CoNiTe<sub>2</sub> in No. 164, pressure: 20 GPa; r²SCAN; electronic DOS in a window of about ±0.2 eV centered on the Fermi energy 0.559 states/eV per atom; Fermi velocity averaged over the Fermi surface 4.083 10⁵ m/s
Al4TeSeS2 in P3m1, +3% uniaxial strain along [11-20]; PBE+D3(BJ); calculated minimum direct band gap 0.889 eV
WCr<sub>3</sub>O<sub>12</sub> in No. 6; rev-vdW-DF2; average volume per atom 12.0 Å³/atom
PZT 50/50 (Pb<sub>2</sub>ZrTiO<sub>6</sub>) in No. 99; rSCAN; calculated band-gap energy 2.76 eV
cubic tin telluride, +1% (001) biaxial strain; mBJ; calculated band-gap energy 0.21 eV [expt.: unstrained SnTe (NaCl type, Fm-3m): band gap 0.18 eV (300 K)]
Li2CrSe2 in P-4m2; DFT-LDA; electronic DOS in a window of about ±0.2 eV centered on the Fermi energy 0.398 states/eV per atom; spin polarisation in the vicinity of the Fermi level 98.45 %; maximum local spin moment 3.243 Bohr magnetons
BaInAs in No. 109; GGA-PBEsol; average volume per atom 31.2 Å³/atom
HfReS<sub>2</sub>Se<sub>2</sub> in No. 187; MS2; electronic DOS in a window of about ±0.2 eV centered on the Fermi energy 0.394 states/eV per atom
Ga<sub>2</sub>TeSe in No. 186; PET-MAD-S 1.6+D3(BJ) (machine-learned potential); bulk modulus B<sub>0</sub> 29 GPa
Ta<sub>10</sub>Ge<sub>5</sub>Si in No. 42, +2.4% (001) biaxial strain; GGA-PBEsol; cell length a 9.540 Å; cell parameter along the b axis 12.22 Å; c 9.150 Å; crystallographic density D<sub>x</sub> 13.70 g cm⁻³; average distance from each atom to its closest neighbor 2.616 Å; shortest Ge–neighbor distance in the first coordination shell 2.484 Å
Si<sub>2</sub>GeSn in No. 115, +1% (001) biaxial strain; revPBE (remark: without LO-TO splitting); top zone-centre optical mode 361 1/cm
SnGeSeTe, 2D sheet, uniaxial strain of -1.6% parallel to the shortest primitive vector; DFT-LDA (remark: doubtful); valence band maximum below the vacuum level 4.17 eV
SiGe in No. 166, +1% (0001) biaxial strain; GFN1-xTB (tight binding); average volume per atom 23.4 Å³/atom
Pt<sub>4</sub>SiGe in No. 187; rVV10 (remark: doubtful: it includes the strain energy of another functional's geometry); formation energy per atom -0.18 eV/atom
NaInW2O8 in P2/c, P2/c order with 100% unlike pairs; GGA-PBEsol; average volume per atom 12.1 Å³/atom [expt.: NaInW2O8 (P2/c): volume 12.27 Å³/atom (diffraction)]
Pb2Ge2Se3Te3 in Cm, +3% uniaxial strain along [010]; GGA-PBE; electronic DOS in a window of about ±0.2 eV centered on the Fermi energy 0.486 states/eV per atom
Sn<sub>2</sub>Si<sub>4</sub>C<sub>5</sub>Ge in No. 8; r2SCAN+rVV10 (remark: doubtful: it includes the strain energy of another functional's geometry); formation energy per atom 0.22 eV/atom
B20 nickel monosilicide; GGA-PBEsol; crystallographic density D<sub>x</sub> 6.457 g cm⁻³; average distance from each atom to its closest neighbor 2.342 Å; cell length a 4.469 Å; shortest interatomic distance involving Ni 2.342 Å [expt.: NiSi (Pnma): density 5.99 g/cm³]
Ba<sub>2</sub>SrTi<sub>3</sub>O<sub>9</sub> in No. 25, uniaxial strain ε = -1% along [100]; SevenNet-l3i5+D3(BJ) (machine-learned potential); average volume per atom 12.7 Å³/atom
aluminum fluoride (AlF<sub>3</sub>) in No. 221; BLYP; polycrystalline Poisson's ratio ν (Hill average) 0.236; longitudinal acoustic velocity (polycrystalline average) 8.300 km s⁻¹; polycrystalline shear wave velocity 4.878 km s⁻¹; Debye characteristic temperature from elastic data 693.8 K
MgHfSi<sub>2</sub>O<sub>7</sub> in No. 5, under uniaxial strain of +3% in the [010] direction, other dimensions fixed; GGA-PBE; calculated band-gap energy 4.66 eV
Ti<sub>2</sub>IrPdSi<sub>4</sub> in No. 6; PET-OMat-S (machine-learned potential); Voigt–Reuss–Hill shear modulus 39.22 GPa; Hill Young's modulus E<sub>H</sub> 108.0 GPa; polycrystalline Poisson's ratio ν (Hill average) 0.377; longitudinal acoustic velocity (polycrystalline average) 5.278 km s⁻¹; polycrystalline shear wave velocity 2.342 km s⁻¹; Debye characteristic temperature from elastic data 321.2 K
hcp Pd in P63/mmc; GGA-PBEsol; crystallographic density D<sub>x</sub> 12.05 g cm⁻³; average distance from each atom to its closest neighbor 2.723 Å; cell length a 2.723 Å; c 4.567 Å; avg. NN distance at the Pd site (12 neighbors) 2.748 Å [expt.: Pd (Fm-3m): density 12 g/cm³ (near STP)]
InAlN<sub>2</sub> in No. 187, pressure: 16 GPa; r²SCAN; cell length a 3.486 Å; c 4.437 Å; crystallographic density D<sub>x</sub> 6.037 g cm⁻³; average distance from each atom to its closest neighbor 2.013 Å; shortest In–neighbor distance in the first coordination shell 2.013 Å; maximum first-shell bond length around indium 2.013 Å
TiAl2NbCo8 in P3m1; GGA-PBE; magnetic moment 0.40 μ_B/atom
PbRu<sub>3</sub>O<sub>8</sub> in No. 65, -0.5% (001) biaxial strain; GGA-PBEsol; electronic DOS in a window of about ±0.4 eV centered on the Fermi energy 0.576 states/eV per atom
LuBiAl<sub>2</sub>O<sub>6</sub> in No. 123; GGA-PBE (remark: doubtful); harmonic mean of the directional hole effective masses 1.436 m_e
RhCu2 in I4/mmm; GGA-PBE; electronic DOS in a window of about ±0.2 eV centered on the Fermi energy 1.020 states/eV per atom; Fermi velocity averaged over the Fermi surface 3.251 10⁵ m/s
SnGe<sub>5</sub>N<sub>8</sub> in No. 166, under uniaxial strain of +2% in the [1-100] direction, other dimensions fixed; PET-OMat-S (machine-learned potential); elastic strain energy 5.332 meV per atom; tension-positive uniaxial stress 7.814 GPa
MgZn<sub>5</sub>O<sub>6</sub> in No. 146; rigid-ion Morse (force field); elastic stiffness constant C<sub>44</sub> 42.48 GPa; polycrystalline Poisson's ratio ν (Hill average) 0.381; longitudinal acoustic velocity (polycrystalline average) 6.068 km s⁻¹; polycrystalline shear wave velocity 2.660 km s⁻¹; Debye characteristic temperature from elastic data 393.9 K
Ag<sub>2</sub>Cu<sub>2</sub>Al in No. 160, uniaxial strain ε = +2.4% along [0001]; GGA-PBEsol (remark: doubtful: the k-mesh, or the interpolation on it, may be too coarse); electronic DOS in a window of about ±0.2 eV centered on the Fermi energy 0.288 states/eV per atom
LiCrSnO<sub>4</sub> in No. 74; PBE+U; average volume per atom 11.8 Å³/atom